Within hybrid DFT (HSE06), Mg substituting for In (site 1 of 2) in Ca2In3 (Fdd2) (1 in 18) is found to have a density of states within about 0.4 eV of the Fermi level of 0.407 states/eV per atom.

A neutral Sc antisite on the Al site in tetragonal Al₂FeSc (P4/mmm) (32-atom cell) was studied in DFT (PBEsol), where its density of states within about 0.4 eV of the Fermi level equals 0.920 states/eV per atom, its spin polarisation near the Fermi level equals 7.38 %, its net spin moment of the cell equals 2.478 μB and its largest spin moment on one atom equals 0.239 μB.

Within hybrid DFT (HSE06), substitutional Hf on the Ta site in rhombohedral BiTaLi₂O₆ (R3) (1 in 7) (remark: doubtful: the cell isn't fully relaxed) is found to have a calculated widest gap near the Fermi level of 3.015 eV, a calculated gap between filled and empty levels of 0.000 eV, a net spin moment of the cell of 1 μB and a largest spin moment on one atom of 0.187 μB.

Substitutional Cd on the Pd site in orthorhombic Pd₂LaGe (Pnma) (1 in 16) was studied in PET-MAD-S 1.6 (machine-learned potential), where its substitution energy equals 1.2 eV.

Within DFT-LDA, orthorhombic AgNCO (Cmcm) is found to have a calculated widest gap near the Fermi level of 1.728 eV and a calculated gap between filled and empty levels of 1.728 eV. When it is measured, the optical gap is 4.0 eV (optical).

Within DFT (PBEsol), trigonal Cu₂YLaO₄ (P3̄m1) is found to have an energy of formation of -2.3 eV/atom.

The (001) facet of tetragonal WSc (P4/nmm) (22.5 Å film) was studied in SOGGA, where its calculated band gap equals 0.0 eV.

The (001) facet of monoclinic Cr₂ScTe₄ (C2/m) (6.1 Å film) was studied in DFT (PBEsol), where its surface energy equals 0.8 J/m2.

Within DFT (PBEsol), the (001) facet of monoclinic Zn₄Ag (C2/m) (16.5 Å film) (remark: doubtful) is found to have a density of states within about 0.2 eV of the Fermi level of 0.249 states/eV per atom.

Within DFT (r2SCAN), trigonal Al₂CuNiCo (P3m1) is found to have a lattice constant a of 3.927 Å and a lattice constant c of 4.849 Å.

Within DFT (PBEsol), a (110) film of Y5Te (about 13 Å thick) is found to have a density of states within about 0.2 eV of the Fermi level of 1.403 states/eV per atom.

Within HISS, hexagonal AuPdO₂ (P6₃/mmc) is found to have a density of states within about 0.4 eV of the Fermi level of 0.478 states/eV per atom.

Within DFT (r2SCAN), the (010) facet of monoclinic Al₆MoNb (C2/m) (3.9 Å film) is found to have a surface energy of 2.1 J/m2.

cubic ordered ZrAuAl₀.₂₅Ga₀.₇₅ (P4̄3m) was studied in r2SCAN+D3(BJ)-ATM, where its volume equals 20 Å³/atom.

Within hybrid DFT (HSE06), the (110) facet of monoclinic K₂Se₅ (C2/m) (12.3 Å film) is found to have an ionization energy of 3.9 eV.

Within PET-OMat-S (machine-learned potential), orthorhombic Al₂MoTi (Imm2) is found to have an energy of formation of -0.3 eV/atom.